Calculated properties

Measurements on unstrained AgInSe2 (chalcopyrite, I-42d) find a band gap of 1.24 eV (300 K). With RPBE+D3, we obtain for silver indium selenide in I-42d, No. 122 (lattice fixed to that of AgGaSe2) a calculated smallest direct gap of 0.237 eV. Calculations on BaCaZr2O6 in P4/mmm, No. 123 (P4/mmm starting geometry (form 1)) with LDA (VWN) yield a calculated smallest direct gap of 3.241 eV. With HSE06@PBE, we obtain for scheelite-type zirconium silicate (-1% equibiaxial strain in (001)) a calculated smallest direct gap of 6.514 eV. In experiments on unstrained LiInTe2 (tetragonal, I-42d), the band gap is 1.5 eV (direct). With LAK, we obtain for chalcopyrite LiInTe2 in I-42d (+4.5% biaxial strain in the (001) plane) a calculated smallest direct gap of 1.948 eV. Calculations on Bi2ScAlO6 in C2/m, No. 12 with PBEsol yield a calculated smallest direct gap of 1.648 eV. With PBE+D3(BJ), we obtain for WMo3S8 in Pmm2, No. 25 a calculated smallest direct gap of 1.420 eV. Calculations on rock-salt magnesium sulfide with r2SCAN yield a calculated smallest direct gap of 4.665 eV. Calculations on MoAsBr in R3m (at 2 GPa) with PBE yield a calculated smallest direct gap of 0.790 eV. With r2SCAN, we obtain for a two-dimensional structure of GeSb2STe3 a calculated smallest direct gap of 0.600 eV. Measurements on unstrained Sc2O3 (Ia-3) find a band gap of 5.7 eV. With PBE, we obtain for scandium oxide in R3m, No. 160 ([11-20] axis strained uniaxially by +2.4%) a calculated smallest direct gap of 3.478 eV. With PBE, we obtain for potassium tetrabromoplatinate(II) in P4/mmm, No. 123 a calculated smallest direct gap of 1.457 eV. Calculations on Sc2ZnSnO6 in P-6m2, No. 187 with PBE yield a calculated smallest direct gap of 0.586 eV. With r2SCAN+D4, we obtain for InGa3Se4 in P3m1 a calculated smallest direct gap of 0.985 eV. With HSE06@PBE, we obtain for Pb3HfZr2S9 in P3m1, No. 156 a calculated smallest direct gap of 1.960 eV. As measured, Lu2Si2O7 (C2/m) has an optical gap of 7.15 eV (10 K, exciton peak in synchrotron VUV luminescence excitation). Calculations on lutetium pyrosilicate in C2/m, No. 12 with r2SCAN yield a calculated smallest direct gap of 5.442 eV. Experiment gives Si3N4 (cubic spinel, Fd-3m) at ambient pressure a band gap of 4.8 eV (powder, soft X-ray absorption and emission spectroscopy). Calculations on spinel silicon nitride (under 4 GPa pressure) with PBE+D3 yield a calculated smallest direct gap of 3.358 eV. In experiments on unstrained AlAs (zincblende, F-43m), the smallest direct gap is 3.03 eV (300 K, excitonic gap, high impurity content, photoluminescence). Calculations on B3 aluminum arsenide (-0.8% equibiaxial strain in (110)) with PBE0@PBE yield a calculated smallest direct gap of 3.509 eV. When Cu2O (Pn-3m) is measured, the band gap is 2.0 eV (0 K). Calculations on cuprite (cuprous oxide) with LDA yield a calculated smallest direct gap of 0.687 eV. With revPBE, we obtain for rutile-type iron(II) fluoride a calculated smallest direct gap of 0.486 eV. With HSE06@PBE, we obtain for Zn4Sn2SiGeO12 in R3, No. 146 (under 5 GPa pressure) a calculated smallest direct gap of 3.549 eV. With HSE06, we obtain for SnGeBi2Sb2Te8 in P2, No. 3 (remark: doubtful: the step to a band edge, which was taken from another method's bands, may not hold here) a calculated smallest direct gap of 0.394 eV. With r2SCAN, we obtain for GeC3O8 in C2, No. 5 a calculated smallest direct gap of 5.045 eV. With HSE06@PBE, we obtain for InGaAl2N4 in Pmm2, No. 25 a calculated smallest direct gap of 2.239 eV. Measurements on unstrained In2S3 (β, I41/amd) find a smallest direct gap of 2.03 eV (300 K, optical). Calculations on In2S3 in R-3m (+1.5% biaxial strain in the (0001) plane) with HSE06@PBE yield a calculated smallest direct gap of 1.762 eV. With PBE, we obtain for Na3OI in Pm-3m (-1.2% biaxial strain in the (001) plane) a calculated smallest direct gap of 2.035 eV. With GW (G0W0 from PBE), we obtain for Sr2ZrTiO6 in Amm2, No. 38 a calculated smallest direct gap of 4.034 eV. Calculations on SnPtS2Se2 in Imm2 with HSE06 yield a calculated smallest direct gap of 1.361 eV. Measurements on GeO2 (rutile, P42/mnm) at ambient pressure find a band gap of 4.68 eV (10 K, optical absorption). With r2SCAN+D3(BJ), we obtain for beta-quartz germanium dioxide (under 12 GPa pressure) a calculated smallest direct gap of 4.062 eV. Calculations on lanthanum yttrium oxide in P-3m1, No. 164 with HSE06@PBE yield a calculated smallest direct gap of 5.726 eV. With HSE06@PBE, we obtain for ZnCdPb4O6 in Cm, No. 8 a calculated smallest direct gap of 3.062 eV. Experimentally, Sr2ZnTeO6 (C2/m) has a band gap of 4.14 eV (powder, 298 K, diffuse reflectance). Calculations on Sr2ZnTeO6 in C2/m, No. 12 with PBEsol yield a calculated smallest direct gap of 1.677 eV. With PBE0, we obtain for hafnium titanate in P21, No. 4 ([001] axis strained uniaxially by +3%) a calculated smallest direct gap of 4.977 eV.